DFT results

formula; space group; system; theory; remark; result; experiment
PtV2S6; C2/m; -; r2SCAN+D3(BJ); -; mean density of states in a window of roughly ±0.2 eV centred on EF 0.168 states/eV per atom; -
TiNb4C4; I4/m; -; HSE06; -; mean density of states in a window of roughly ±0.2 eV centred on EF 0.346 states/eV per atom; -
NiAu3In; I4mm; -1% (100) biaxial strain; r²SCAN; -; "length of lattice vector c 17.08 Å; mass density 15.01 g cm⁻³; mean NN distance 2.754 Å; d_min(Au–first shell) 2.642 Å; distance from Au to its farthest first-shell neighbor 3.268 Å; lattice strain perpendicular to the (100) planes 2.101 %"; -
CaGdSeS; P4mm; -; HSE06; not the ground state; calculated band-gap energy 0.00 eV; -
InAl5P2As4; P3m1; -0.5% (0001) biaxial strain; r²SCAN; -; "direction-averaged hole mass mh (harmonic mean) 0.311 mₑ; median energy of optical transitions 4.874 eV; elastic strain energy 0.628 meV atom⁻¹; average in-plane stress (tensile positive) -0.868 GPa"; -
La4Sn3; R-3; -; r2SCAN+SOC; -; heat of formation -0.89 eV/atom; -
YScAlIn3Te6; C2; C2 configuration, 53% heteroatomic pairs; PBEsol; -; mean atomic volume 29.0 Å³ per atom; -
CuAsN2; I-42d; -; vdW-DF2; -; lowest zone-center optical phonon frequency (negative if imaginary) 95.42 1/cm; -
Mg2Cd4Se2S3Te; Cm; +5.4% shear strain between [100] and [010]; GW (G0W0 from r2SCAN); -; calculated band-gap energy 2.14 eV; -
Ca4GeTe2S3; C2; -2.4% uniaxial strain along [100]; r²SCAN; -; calculated band-gap energy 2.05 eV; -
Sc4RhCu2In; R-3m; -; PET-OMat-S (machine-learned potential); -; mean atomic volume 18.5 Å³ per atom; -
TaCoSi; Cmcm; -; LDA (VWN); -; mean density of states in a window of roughly ±0.2 eV centred on EF 0.615 states/eV per atom; -
Ti4Rh4AsP3; P-43m; -; r²SCAN; -; median energy of optical transitions 3.676 eV; -
TaNbO5; Cm; +3% shear strain between [001] and [010]; MACE-MPA-0 (machine-learned potential); -; "elastic strain energy 1.385 meV atom⁻¹; shearing stress (τ) 0.775 GPa"; -
Sn3PbO8; Pm; -; revTPSS; -; "absorption edge at α = 10 μm⁻¹ 2.236 eV; R(589 nm) 20.00 %; refractive index n (λ = 589 nm) 2.538; extinction coefficient k at 589 nm 0.414; refractive index n (λ = 193 nm) 2.093; extinction coefficient k at 193 nm 0.563"; -
Nb2Co3Al3; P4mm; +2.25% uniaxial strain along [110], other dimensions held; PET-MAD-S 1.6 (machine-learned potential); -; "elastic strain energy 6.607 meV atom⁻¹; tension-positive uniaxial stress 6.702 GPa"; -
Zr2SSe3; -; sheet; LDA; -; calculated direct band gap 0.601 eV; -
Ca5Sc3; Cmmm; -; PBEsol; -; mean atomic volume 32.2 Å³ per atom; -
NbVF6; I4/mmm; -1% biaxial strain in the (110) plane; PBEsol; -; mean atomic volume 15.5 Å³ per atom; -
AlPSSe3; P1; -; PBEsol; -; me* 0.58 mₑ; -
MgCd4S3Se2; C2/m; -; PET-OMat-S (machine-learned potential); -; compression modulus 67 GPa; -
TlYbF3; Pm-3m; using the CsYbF3 cell parameters; HSE06; 4f levels left out; "calculated direct band gap 5.715 eV; median energy of optical transitions 9.576 eV"; -
HfPd; P4/nmm; -3% biaxial strain in the (110) plane; optB88-vdW; -; "mean density of states in a window of roughly ±0.2 eV centred on EF 0.775 states/eV per atom; average Fermi velocity 3.001 10⁵ m/s"; -
Nb4GaC3; P6_3/mmc; -; PBEsol; -; heat of formation -0.67 eV/atom; -
Ag4BaAs2; R-3m; -; r²SCAN; -; "mass density 7.689 g cm⁻³; mean NN distance 2.783 Å; lattice parameter a 4.610 Å; length of lattice vector c 25.29 Å; first-shell ⟨d⟩ at the Ag site 2.880 Å"; -
Ag2HgSiS3Te; Cm; -; PET-OMAD-S (machine-learned potential); -; "G_VRH 16.37 GPa; Hill Young's modulus EH 44.31 GPa; Voigt-Reuss-Hill Poisson ratio ν_VRH 0.353; longitudinal wave velocity of the polycrystalline aggregate 3.487 km s⁻¹; speed of sound (shear waves, polycrystal) 1.661 km s⁻¹; ΘD (elastic) 194.6 K"; -
MgNi6As4; P-6m2; -; PBEsol; -; mean density of states in a window of roughly ±0.4 eV centred on EF 0.565 states/eV per atom; -
Cs2AuBi; Cmcm; +3% biaxial strain in the (001) plane; PET-OMat-S (machine-learned potential); -; mean atomic volume 47.9 Å³ per atom; -
Zr2WSi2; P4/mbm; +0.8% (001) biaxial strain; TM; -; calculated band-gap energy 0.00 eV; -
Ti3TaMn4; C2/m; -; r2SCAN+rVV10; -; calculated band-gap energy 0.00 eV; -
TaCo3; P6_3/mmc; -; PBEsol; -; mean atomic volume 11.6 Å³ per atom; TaCo3 (Pm-3m): volume 12.36 Å³/atom (diffraction)
SrCa3Ir2Ag2N2; Pmna; -; HSE06; -; mean density of states in a window of roughly ±0.4 eV centred on EF 0.331 states/eV per atom; -